First-principles data

Calculations on cubic barium boride (Pm-3m) with DFT (r2SCAN) (remark: without LO-TO splitting) yield an ω_max(Γ) of 1111 cm-1. Calculations on wurtzite cadmium monosulfide (P6₃mc) ((11-20)-plane biaxial strain: -1.2%) with DFT (PBEsol) (remark: without LO-TO splitting) yield an ω_max(Γ) of 300 cm-1. As measured, CdS (F-43m) has a highest zone-centre phonon of 246 cm⁻¹ (film, 4.1 nm, 100 K, in situ resonant Raman). With DFT (PBE), we obtain for Ti5SiN8 (F-43m) (remark: without LO-TO splitting) an ω_max(Γ) of 827 cm-1. Calculations on InGa3As3Sb (Amm2) (+1.5% shear strain between [010] and [100]) with DFT (PBEsol) (remark: without LO-TO splitting) yield an ω_max(Γ) of 254 cm-1. Calculations on tetragonal NiCoRu (I4mm) with PET-OMat-S (machine-learned potential) (remark: without LO-TO splitting) yield an ω_max(Γ) of 253 cm-1. Calculations on cubic barium metatitanate (Pm-3m) (+0.5% axial strain in the [110] direction) with rigid-ion Morse (force field) (remark: without LO-TO splitting) yield an ω_max(Γ) of 643 cm-1. As measured, unstrained BaTiO3 (P4mm) has a highest zone-centre phonon of 519 cm⁻¹ (polycrystal, Raman). With DFT (PBEsol), we obtain for O2-LiCoO2 (P63mc) (-2.25% biaxial strain in the (0001) plane) (remark: without LO-TO splitting) an ω_max(Γ) of 653 cm-1. In the lab, unstrained LiCoO2 (rhombohedral layered, R-3m) shows a highest zone-centre phonon of 595 cm⁻¹ (Raman spectroscopy). With PET-OMat-S (machine-learned potential), we obtain for Be4Se3S (P-43m) (-3% biaxial strain in the (111) plane) (remark: without LO-TO splitting) an ω_max(Γ) of 642 cm-1. Calculations on tetragonal MnGe₄Se₂Te₃ (I4mm) with PET-OMat-S (machine-learned potential) (remark: without LO-TO splitting) yield an ω_max(Γ) of 180 cm-1. With DFT (PBE), we obtain for tetragonal HgKRbO₂ (I4mm) (+1.2% axial strain in the [001] direction) (remark: without LO-TO splitting) an ω_max(Γ) of 581 cm-1. With PET-OMat-S (machine-learned potential), we obtain for rhombohedral Sn₄AuFe₆ (R-3m) (remark: without LO-TO splitting) an ω_max(Γ) of 241 cm-1. Calculations on orthorhombic Mg₂Pb₄Se₄TeS (Amm2) with MACE-MPA-0 (machine-learned potential) (remark: without LO-TO splitting) yield an ω_max(Γ) of 267 cm-1. Calculations on tetragonal WTiO₅ (I4mm) with PET-MAD-S 1.6 (machine-learned potential) (remark: without LO-TO splitting) yield an ω_max(Γ) of 1023 cm-1. Calculations on cubic trilithium bismuthide ((001)-plane biaxial strain: -1.2%) with DFT (PBEsol) (remark: without LO-TO splitting) yield an ω_max(Γ) of 328 cm-1. With SevenNet-0 (machine-learned potential), we obtain for trigonal GaInN₂ (P3m1) (remark: without LO-TO splitting) an ω_max(Γ) of 600 cm-1. With DFT (PBEsol), we obtain for orthorhombic yttrium monoaluminate (Imma) (-0.75% axial strain in the [001] direction) (remark: without LO-TO splitting) an ω_max(Γ) of 765 cm-1. With DFT (PBEsol), we obtain for trigonal AlGaN₂ (P3m1) ((0001)-plane biaxial strain: +1%) (remark: without LO-TO splitting) an ω_max(Γ) of 692 cm-1. With DFT (LDA), we obtain for trigonal GaBiCu₂O₄ (P-3m1) (remark: without LO-TO splitting) an ω_max(Γ) of 713 cm-1. Calculations on PtNi3CuAl3 (P4mm) with PET-OMat-S (machine-learned potential) (remark: without LO-TO splitting) yield an ω_max(Γ) of 344 cm-1. Calculations on tetragonal Ag₂K₂SeTe (P4mm) (+2.4% axial strain in the [001] direction) with DFT (PBE) (remark: without LO-TO splitting) yield an ω_max(Γ) of 131 cm-1. Calculations on NaSn2AsBr2 (P-6m2) with SevenNet-l3i5 (machine-learned potential) (remark: without LO-TO splitting) yield an ω_max(Γ) of 143 cm-1. Calculations on SiGe (Pmma) (-1% biaxial strain in the (100) plane) with Tersoff (force field) (remark: without LO-TO splitting) yield an ω_max(Γ) of 518 cm-1. When Si0.5Ge0.5 (diamond-type random alloy, Fd-3m) is measured, the highest zone-centre phonon is 490 cm⁻¹ (film, 300 K, Raman scattering). Calculations on a nanosheet of stannic selenide (under an in-plane biaxial strain of +1.2%) with SevenNet-0+D3(BJ) (machine-learned potential) (remark: without LO-TO splitting) yield an ω_max(Γ) of 192 cm-1. With DFT (PBEsol), we obtain for TiAlC2 (P4/mmm) (remark: without LO-TO splitting) an ω_max(Γ) of 599 cm-1.